DFT results

compound, space group, functional, average static dielectric constant, mean polar phonon frequency [meV], mean phonon frequency [meV], experimental value
monoclinic CuPt2S4, P2/m, r2SCAN, 17.9, 26, 29, -
β-N4Si3, -, r2SCAN, 7.7, 122, 78, "static permittivity 7.9 (β, ceramic, 298 K)"
tetragonal AgCdCuS4Si, I-4, r2SCAN, 9.5, 31, 27, -
rhombohedral ordered Ga0.5Al0.5P, R3m, r2SCAN, 10.5, 54, 35, -
tetragonal BeCdP4Sn2, I-4, r2SCAN, 12.7, 40, 31, -
monoclinic AsMgPSi, Cc, r2SCAN, 10.5, 49, 32, -
alpha-Al4C4Si, -, r2SCAN, 14.4, 90, 62, -
CuBeGaSe3, Cm, r2SCAN, 10.0, 38, 26, -
tetragonal Cu2HgS4Si, I-42m, r2SCAN, 13.1, 22, 27, -
orthorhombic AgScSe2, P212121, r2SCAN, 21.2, 30, 16, -
Mg2CdTe3, Cc, r2SCAN, 8.1, 28, 18, -
orthorhombic AlNOZn, Pmc21, r2SCAN, 8.9, 76, 53, -
Ga7AlP8, F-43m, r2SCAN, 11.2, 50, 32, -
cubic S2Sn, Fd-3m, r2SCAN, 12.5, 33, 26, S2Sn (P-3m1): static permittivity 6.2 (along c)
tetragonal As4CdMgSn2, I-4, r2SCAN, 13.9, 28, 20, -
tetragonal Li6N4W, P42/nmc, r2SCAN, 8.9, 84, 55, -
LiInS2, Pna21, r2SCAN, 7.5, 42, 29, -
cubic ordered Ga0.25Al0.75Sb, P-43m, r2SCAN, 12.5, 36, 23, -
cubic ordered Hg0.125Cd0.875Te, F-43m, r2SCAN, 11.7, 18, 12, -
high-temperature clinoenstatite (MgSiO3), C2/c, r2SCAN, 6.5, 86, 62, "MgSiO3 (enstatite, Pbca): static permittivity 8 (typical rounded value, at MHz to GHz)"
MgZnTeSe, R3m, r2SCAN, 8.4, 33, 20, -
orthorhombic B4CaO7, Pmn21, r2SCAN, 11.2, 77, 81, -
chalcopyrite BeP2Sn, -, r2SCAN, 11.8, 42, 38, -
monoclinic Ag2S4SiZn, Pc, r2SCAN, 8.6, 35, 27, -
BaPd2S4, P21/m, r2SCAN, 14.4, 15, 26, -
tetragonal AgCdCuSe4Si, I-4, r2SCAN, 11.1, 23, 19, -
hexagonal CdS, P63mc, r2SCAN, 8.9, 37, 22, "CdS (hexagonal, P63mc): static permittivity 8.9 (single crystal)"
tetragonal BeCu2S4Si, I-42m, r2SCAN, 8.6, 61, 35, -
spinel ZnGa2O4, Fd-3m, r2SCAN, 10.2, 79, 47, static permittivity 10.5 (microwave Hakki-Coleman resonator)
chalcopyrite In0.5Al0.5As, -, r2SCAN, 12.2, 33, 24, -
MgCd3Te4, I-42m, r2SCAN, 9.5, 22, 14, -
orthorhombic CdGaNO, Pca21, r2SCAN, 11.2, 63, 42, -